First-principles data

formula; symmetry; system; functional; remark; result; experiment
Sn5Si3; Cm; -; HSEsol; -; volume 28.2 Å3/atom; -
Mo2O2I7Br; P1; -; rVV10; without LO-TO splitting; highest optical phonon frequency at Γ 729 1/cm; -
Be2SeS; Cmmm; -; HSE06; -; average nearest-neighbor distance around Se (CN = 4) 2.224 Å; -
Cu₂InAlS₄; No. 121; -; PET-OMAD-S (machine-learned potential); -; B_0 80 GPa; -
MgZn₃Se₃Te; No. 156; biaxial ε_∥ = +0.5%, (112̄0) plane; PET-OMAD-S (machine-learned potential); -; volume 24.9 Å3/atom; -
Y₃ScPt₄; No. 123; -; PET-OMat-S (machine-learned potential); -; "elastic constant C44 37.33 GPa; Poisson's ratio (Voigt–Reuss–Hill average) 0.342; polycrystalline P-wave velocity 3.920 km/s; polycrystalline shear wave velocity 1.922 km/s; θ_D from the mean sound velocity 234.6 K"; -
RbAgS; No. 194; -; r²SCAN0; -; theoretical band-gap energy 2.26 eV; -
KAlS2; C2; -; PBEsol; -; volume 29.7 Å3/atom; -
B2 YZn; Pm-3m; at 2 GPa; LDA; -; volume 20.4 Å3/atom; YZn (Pm-3m) at ambient pressure: volume 22.90 Å³/atom (diffraction)
wurtz-stannite MgCu₂SiSe₄; -; -; PBEsol; without LO-TO splitting; highest optical phonon frequency at Γ 410 1/cm; -
Be₃SnS₂Te₂; No. 156; under an applied pressure of 6 GPa; vdW-DF3-opt2; -; volume 18.8 Å3/atom; -
Mg2Sc2Ni; I4/mmm; -; OFR2; -; E_form -0.24 eV atom⁻¹; -